ErScSb [P4/nmm] by PBE (remark: 4f moments left out) → magnetic moment 0.1 Bohr magnetons per atom
spinel magnesium orthosilicate by PBE → formation energy per atom -2.7 eV per atom [measured: formation enthalpy = -2127 kJ/mol (ringwoodite, 298 K)]
Hf2Ni7 [C2/m] by PBE → modulus of rigidity 79 GPa, E-modulus 208 GPa
Ti<sub>2</sub>O<sub>2</sub>(BO<sub>3</sub>) [C2/c] by PBE → computed VBM–CBM gap 0.0 eV
RbHgF<sub>3</sub> [P4/mmm] by HSE06 → computed VBM–CBM gap 3.5 eV
Sc<sub>3</sub>In [Pmmn] by r2SCAN → volume per atom 23 Å3/atom [measured: Sc3In (P63/mmc): volume = 23.13 Å³/atom (diffraction)]
Zr2FeCo3 [R-3m] by PBE → volume per atom 14 Å3/atom
Cs<sub>2</sub>Na<sub>2</sub>HfTe<sub>4</sub> [C222] by r2SCAN+rVV10 → mass per unit volume 4.35 g/cm^3, decomposition energy (negative if stable) 23 meV/atom, cohesive energy per atom 3.44 eV per atom
LiBaP [P6<sub>3</sub>/mmc] by HSE06 → computed VBM–CBM gap 1.7 eV
rock-salt sodium chloride by HSE06 → formation energy per atom -1.9 eV per atom [measured: formation enthalpy = -411.15 kJ/mol, or -2.1307 eV/atom (halite, 298 K)]
Cr<sub>3</sub>HC<sub>2</sub>O<sub>2</sub> [P-6m2] by PBE → K<sub>0</sub> 229 GPa
Gd2FeCoI [P63/mmc, no. 194] by r2SCAN → volume per atom 25 Å3/atom
EuSiF<sub>6</sub> [P4<sub>2</sub>/mcm] by r2SCAN (remark: the magnetic order is undecided) → largest atomic magnetic moment 6.76 μB, J<sub>s</sub> 0.81 T, energy of the lowest non-ferromagnetic order relative to the ferromagnetic state 0.0 meV per magnetic atom
lithium metaborate [C222] by HSE06 → magnetic moment 0.0 Bohr magnetons per atom
Na<sub>6</sub>OTe<sub>2</sub> [P-3m1] by r2SCAN → magnetic moment 0.0 Bohr magnetons per atom
TlCo2AlO6 [C2/m] by r2SCAN+rVV10 → magnetic moment 0.0 Bohr magnetons per atom
NaCuMn<sub>3</sub>Se<sub>4</sub> [Cmme] by r2SCAN → volume per atom 25 Å3/atom
tin(IV) fluoride [Fdd2] by r2SCAN+rVV10 → computed VBM–CBM gap 4.0 eV
MnZrO<sub>3</sub> [R3c] by r2SCAN → mass per unit volume 5.32 g/cm^3, decomposition energy (negative if stable) 42 meV/atom, cohesive energy per atom 6.45 eV per atom
Mg<sub>3</sub>Cr<sub>2</sub>N<sub>6</sub> [P1] by r2SCAN → volume per atom 13 Å3/atom
Pd<sub>5</sub>InAs [P4/mmm] by r2SCAN → K<sub>0</sub> 161 GPa
Mg<sub>2</sub>NbNi<sub>3</sub>Sb<sub>3</sub> [Imm2] by r2SCAN → computed VBM–CBM gap 0.4 eV
Mg<sub>3</sub>Nb<sub>6</sub>O<sub>11</sub> [P-3m1] by r2SCAN → computed minimum direct band gap 1.00 eV
Ca<sub>5</sub>IrZn<sub>4</sub> [P-1] by r2SCAN → volume per atom 25 Å3/atom
Ni<sub>6</sub>O<sub>7</sub> [C2/m] by r2SCAN+U → formation energy per atom -1.1 eV per atom
LaGa<sub>2</sub> [P6/mmm] by PBE → computed VBM–CBM gap 0.0 eV [measured: band gap = 0 eV (a metal, no gap)]
nickel metaborate [C2] by r2SCAN+U → magnetic moment 0.0 Bohr magnetons per atom
D011 nickel trialuminide by r2SCAN → formation energy per atom -0.4 eV per atom [measured: formation enthalpy = -0.3902 eV/atom (orthorhombic, 298 K)]
CsLuBiF7 [P1], no spin by r2SCAN → mass per unit volume 6.07 g/cm^3, cohesive energy per atom 4.75 eV per atom
MoIBr2 [Cmcm] by r2SCAN+U+rVV10 → magnetic moment 0.0 Bohr magnetons per atom
Li2SnSe3 [Cc] by r2SCAN → mass per unit volume 3.97 g/cm^3, decomposition energy (negative if stable) -14 meV/atom, cohesive energy per atom 3.29 eV per atom [measured: Li2SnSe3 (monoclinic): density = 4.078 g/cm³ (single crystal, calculated from X-ray cell)]
HfTiN<sub>2</sub> [R-3m] by r2SCAN → volume per atom 11 Å3/atom